Calculated properties

- monoclinic CuAg3In4S8 in Pm, No. 6: SevenNet-0+D3(BJ) (machine-learned potential) ΔEf -0.5 eV/atom
- NbWS4, neutral W-on-Nb antisite defect (W_Nb) in a sheet, 36 atoms per supercell, pure elements as reference: PET-MAD-S 1.6 (machine-learned potential) defect formation energy 0.7 eV
- (001)-oriented beta-antimony tetroxide surface in C2/c, No. 15, 11.7 Å thin film: MACE-MPA-0 (machine-learned potential) γ_surf 1.2 J/m²
- orthorhombic aluminum niobate in Pnc2, No. 30, Zn atom occupying an Al lattice site (Zn_Al), 1 of 4 replaced: PBE+rVV10L+U net magnetic moment of the simulation cell (spin only) 1 μB, highest spin magnetic moment among all atomic sites 0.292 μB
- (010)-oriented orthorhombic Mg5ZnO6 surface in Cmmm, No. 65, 19.0 Å thin film: HSE06 computed Eg (direct) 4.950 eV
- Ti2HfCN2 in P-3m1, (10-10) surface, 8.0 Å film: optB88-vdW (remark: doubtful: it includes the strain energy of another functional's geometry) γ_surf 3.3 J/m²
- hexagonal indium monotelluride in P-6m2, No. 187, two-dimensional structure, 1 layer thick: HSE06@PBE computed band gap 2.2 eV; vs measured: InTe (P63/mmc): band gap = 2.1 eV (film, 1 layer, scanning tunnelling spectroscopy)
- EuGe2-type calcium disilicide in P-3m1, No. 164: MACE-MPA-0 (machine-learned potential) cell volume per atom 21 Å3/atom; vs measured: volume = 22.25 Å³/atom (diffraction)
- trigonal In3Al3P2Sb4 in P3m1, No. 156, N atom occupying a P lattice site (N_P) (next to 4 In), 1 of 6 replaced: HSE06 (remark: doubtful: the step to a band edge, which was taken from another method's bands, may not hold here) computed energy gap between occupied and unoccupied states 0.000 eV
- rhombohedral PtAgCu3 in R3m, No. 160, neutral vacancy on the Pt sublattice (V_Pt), 35 atoms per supercell, pure elements as reference: PBE defect formation energy 1.5 eV
- orthorhombic HfNbTi2O8 in Cmm2, No. 35, N atom occupying an O lattice site (N_O) (site 2 of 4), 1 of 16 replaced: PBEsol N(E) within ~0.4 eV of EF 0.218 states/eV per atom, net magnetic moment of the simulation cell (spin only) 0.001 μB, highest spin magnetic moment among all atomic sites 0.001 μB
- Na3OCl in Pm-3m, S substituting for Cl, 1 in 8: r²SCAN net magnetic moment of the simulation cell (spin only) 0.998 μB, highest spin magnetic moment among all atomic sites 0.121 μB
- Cd3SSeTe in P3m1, In substituting for Cd (site 6 of 6), 1 in 18: PBEsol (remark: doubtful: the moment doesn't fit the electron count, so bands are partly filled on this k-mesh) net magnetic moment of the simulation cell (spin only) 0.627 μB, highest spin magnetic moment among all atomic sites 0.125 μB
- orthorhombic GaAl2Sb2As in Imm2, No. 44: r²SCAN+D3(BJ) computed band gap 0.8 eV
- ZrO2, (100) film, about 9 Å thick, with Hf for the outermost Zr: LAK VBM depth below vacuum 5.5 eV
- SiGe in Pm: PBEsol unit-cell edge length a 6.797 Å, b 3.934 Å, lattice constant c 6.798 Å
- tetragonal WGeSi in I4mm, No. 107: PBEsol ΔEf -0.2 eV/atom
- monoclinic ordered Hf0.5Zr0.5SnS4 in Pm, No. 6, two-dimensional structure, 1 layer thick: r²SCAN+D3(BJ) energy of cleavage 0.3 J/m²
- tetragonal erbium tantalate in I-4m2, No. 119: SevenNet-l3i5 (machine-learned potential) C11 329.9 GPa, C12 91.66 GPa, C13 125.2 GPa, C33 206.1 GPa, C44 -5.42 GPa
- FeCoNi in Imm2: EAM (force field) G_VRH 53.84 GPa, polycrystalline Young's modulus (Hill) 144.8 GPa; vs measured: FeCoNi (alloy, Fm-3m): shear modulus = 65 GPa (isotropic average from single-crystal sound velocities); FeCoNi (fcc, Fm-3m): Young's modulus = 162.3 GPa (tensile test)
- hexagonal tungsten disilicide: LDA cell volume per atom 13 Å3/atom; vs measured: WSi2 (I4/mmm): volume = 13.48 Å³/atom (diffraction)
- trigonal InAlNSb in P3m1, No. 156, neutral Al-on-Sb antisite defect (Al_Sb), 36 atoms per supercell, pure elements as reference: PET-OMAD-S (machine-learned potential) defect formation energy 1.1 eV
- monoclinic Hf3SnSe2S6 in C2/m, No. 12, two-dimensional structure, 2 layers thick: r²SCAN+D3(BJ) VBM depth below vacuum 6.6 eV
- monoclinic MnCdV2O7 in C2, No. 5: PBEsol (remark: not the ground state; doubtful: it includes the strain energy of another functional's geometry) ΔEf -2.0 eV/atom